Formula & Space group & Case & expt. & Method & Remark & Result \\
\hline
Hf$_2$TaNbGe$_2$ & P$\bar{4}$m2 & - & - & HSE06 & - & min. optical phonon freq. at Γ (imag. as negative) 94.45 cm⁻¹ \\
MnPt$_8$ & I4/mmm & - & - & MACE-MPA-0 (machine-learned potential) & without LO-TO splitting & maximum zone-center phonon frequency (no LO-TO splitting) 196 cm⁻¹ \\
MoNb$_2$W$_3$ & P4/mmm & - & - & PBEsol & - & electronic density of states near the Fermi level (within about 0.4 eV) 0.502 states/eV per atom; highest phonon frequency at q = 0 for the cell used in the calculation 264.5 cm⁻¹ \\
Hf$_2$AgCu & P4mm & - & - & HSE06 & - & elastic tensor component C$_{13}$ 100.6 GPa; elastic tensor component C$_{33}$ 164.4 GPa; elastic tensor component C$_{44}$ 68.70 GPa; ν$_{VRH}$ 0.299; longitudinal wave velocity of the polycrystalline aggregate 4.075 km s⁻¹; polycrystalline transverse sound velocity 2.184 km s⁻¹ \\
Y$_2$SnS$_4$ & C2/m & - & - & PBEsol & - & enthalpy of formation -1.62 eV atom⁻¹ \\
ThNF & R$\bar{3}$m & +2.25% biaxial strain in the (0001) plane & unstrained ThNF (R-3m): band gap 3.0 eV (approximate experimental value) & HSE06 & - & theoretical E$_g$ 3.31 eV \\
YAgZn & P-6m2 & - & - & PBEsol & - & basal-plane ρλ 10.37 10⁻¹⁶ Ω m²; c-axis resistivity scaling figure of merit (ρ$_{0λ}$) 10.45 10⁻¹⁶ Ω m² \\
Mo$_2$Co$_3$Ni & P$\bar{6}$m2 & - & - & PBEsol & doubtful; without LO-TO splitting & maximum zone-center phonon frequency (no LO-TO splitting) 282 cm⁻¹ \\
CMn₂ & P3̄m1, trigonal & - & - & HSE06 & - & electronic density of states near the Fermi level (within about 0.2 eV) 0.342 states/eV per atom; spin polarization near the Fermi level -39.81 %; largest local magnetic moment (spin contribution) 3.148 Bohr magnetons \\
Ca$_4$CdCuO$_6$ & C2/m & - & - & AM05+U & - & largest local magnetic moment (spin contribution) 0.522 Bohr magnetons \\
β-V$_2$O$_5$ & P2$_1$/m & +2.4% biaxial strain in the (001) plane & unstrained V2O5 (orthorhombic Pmmn): optical gap 2.08 eV (powder, 300 K, UV-vis diffuse reflectance) & SCAN+rVV10 & - & theoretical E$_g$ 1.61 eV \\
Y2In2GaN5 & R-3m & -2.25% biaxial strain in the (10-10) plane & - & HSE06 & - & a 3.364 Å; lattice constant c 38.55 Å; theoretical density 7.382 g/cc; average nearest-neighbor distance 2.260 Å; shortest N–neighbor distance in the first coordination shell 2.163 Å; distance from nitrogen to the furthest atom in its first coordination sphere 2.387 Å \\
Ba$_5$SrTe$_2$Se$_4$ & C2/m & - & - & SevenNet-l3i5 (machine-learned potential) & - & compression modulus 32 GPa \\
SrTa$_2$O$_6$ & C2/m & - & - & AM05 & doubtful: it includes the strain energy of another functional's geometry & enthalpy of formation -2.94 eV atom⁻¹ \\
FrRbTiCl6 & F-43m & - & - & r²SCAN+D3(BJ)-ATM & doubtful & orientationally averaged effective hole mass (harmonic average) 1.967 m_e \\
A15 Nb$_3$Au & - & -0.5% biaxial strain in the (110) plane & unstrained Nb3Au (A15, Pm-3n): band gap 0 eV (a metal, no gap) & HSE06 & - & theoretical E$_g$ 0.00 eV \\
C & Fd$\bar{3}$m & +2.4% uniaxial strain along [111] & unstrained C (Fd-3m): smallest direct gap 7.3 eV (ultraviolet reflectance with Kramers-Kronig analysis) & PBEsol & - & theoretical lowest direct bandgap 4.975 eV \\
MgCu$_2$SnTe$_4$ & I$\bar{4}$2m & - & - & r2SCAN & without LO-TO splitting & maximum zone-center phonon frequency (no LO-TO splitting) 268 cm⁻¹ \\
Rb$_5$BrI$_4$ & I4/mmm & - & - & PBEsol & without LO-TO splitting & maximum zone-center phonon frequency (no LO-TO splitting) 99 cm⁻¹ \\
NaZr$_2$BiTe$_2$ & R$\bar{3}$m & at 1.5 GPa & - & LDA & - & electronic density of states near the Fermi level (within about 0.2 eV) 0.418 states/eV per atom \\
In5N2As3 & I-4m2 & - & - & PBEsol & - & shear modulus (VRH average) 29.78 GPa; polycrystalline Young's modulus (Hill) 79.18 GPa; elastic tensor component C$_{11}$ 127.3 GPa; elastic tensor component C$_{12}$ 52.71 GPa; elastic tensor component C$_{13}$ 63.74 GPa; elastic tensor component C$_{33}$ 89.25 GPa \\
kesterite Cu2ZnSnSe4 & I-4 & +0.5% biaxial strain in the (100) plane & unstrained Cu2ZnSnSe4 (I-4): highest zone-centre phonon 236 cm⁻¹ (powder, Raman) & r2SCAN & without LO-TO splitting & maximum zone-center phonon frequency (no LO-TO splitting) 224 cm⁻¹ \\
TiIrGe & F$\bar{4}$3m & - & TiIrGe (Pnma): band gap 0 eV (a metal, no gap) & HISS+SOC & - & theoretical E$_g$ 0.00 eV \\
CsCuSe & Cmcm & +2.4% uniaxial strain along [100], other dimensions held & - & MACE-MPA-0+D3(BJ) (machine-learned potential) & without LO-TO splitting & maximum zone-center phonon frequency (no LO-TO splitting) 322 cm⁻¹ \\